First-principles data

According to TM, LuTaN₂ [#194] has a volume of 11.5 Å³/atom.
At the MACE-MPA-0 (machine-learned potential) level, Ba₃Ca₃Bi₂SbH₃ [#155] (8 GPa) shows a volume of 24.7 Å³/atom.
At the r²SCAN level, Nb4AgPd [Cmmm] shows a volume of 17.1 Å³/atom.
According to PET-MAD-S 1.6 (machine-learned potential), Na3LiSr2Se4 [Cm] has a volume of 26.7 Å³/atom.
At the HSE level, TiCoAl [#107] (uniaxially strained by -0.5% along [001]) shows a volume of 13.2 Å³/atom.
According to GAM, Hg₃Zn₄Se₇ [#146] has a volume of 28.0 Å³/atom.
At the AM05 level, Nb3In [Pm-3n] (at 12 GPa) shows a volume of 17.0 Å³/atom. Experimentally, Nb3In (Pm-3n) at ambient pressure has a volume of 18.64 Å³/atom (diffraction).
At the DFT-LDA level, BaGeN2 [P4/nmm] shows a volume of 14.9 Å³/atom.